First-principles data

C4PtW5 (P-6m2, hexagonal) | DFT-r2SCAN | TDDFT reflectance at 58.4 nm: 36.2 % | TDDFT reflectance at 30.4 nm: 0.67 % | TDDFT absorption depth at 58.4 nm: 4.8 nm | TDDFT absorption depth at 30.4 nm: 15.2 nm
rocksalt yttrium mononitride (Fm-3m, cubic), temperature: 300 | DFT-HSE06 | largest eigenvalue of the κ_l tensor at room temperature (HSE06 + BTE): 21.35 W m-1 K-1 | directionally averaged lattice thermal conductivity κ_L of the isotopically pure crystal at room temperature from the HSE06 phonon BTE: 21.35 W m-1 K-1 | 4ph share of the total scattering rate of heat-carrying phonons at room temperature (HSE06 phonon BTE): 7.9 % | Λ_50 at room temperature (phonon BTE, HSE06): 37.1 nm | κ_L along a at room temperature (HSE06, BTE): 21.35 W m-1 K-1 | lattice thermal conductivity along the b axis at room temperature from the Boltzmann transport equation with HSE06: 21.35 W m-1 K-1
BaCu2O4 (Cmmm, orthorhombic), temperature: 300 | DFT-r2SCAN | κ_ph ∥ c (300 K, BTE, r2SCAN): 6.04 W m-1 K-1
AgBa (Cmcm, orthorhombic) | r2SCAN+rVV10 | atomic volume: 35 Å^3/atom [lab value: AgBa (Pnma): volume = 35.86 Å³/atom (diffraction)]
YCoC (Pmmm) | DFT-r2SCAN | G: 66 GPa | E: 170 GPa
Ga7La5O21Y2 (R3, rhombohedral) | DFT-r2SCAN (remark: without LO-TO splitting) | highest optical phonon frequency at Γ: 719 1/cm
Ca2Cl2O (P21/c, monoclinic), (011) surface plane | DFT-r2SCAN | γ_surf: 0.5 J/m2
NaO6ScTi2 (R3, rhombohedral) | DFT-r2SCAN | magnetic moment: 0.0 μB per atom
ordered BeSe0.2S0.8 (I-4m2, tetragonal) | DFT-r2SCAN | formation energy from the elements: -1.2 eV/atom
Hg2Ni3O8W (P4332, cubic) | r2SCAN+U (remark: the magnetic order is undecided) | magnetic moment: 0.1 μB per atom
Al2GaNi2 (P-3m1, trigonal) | DFT-r2SCAN | formation energy from the elements: -0.6 eV/atom
GdMoO6Ti (Pmc21, orthorhombic) | PBEsol+U, on the structure from r2SCAN+U | optical dielectric constant: 6.73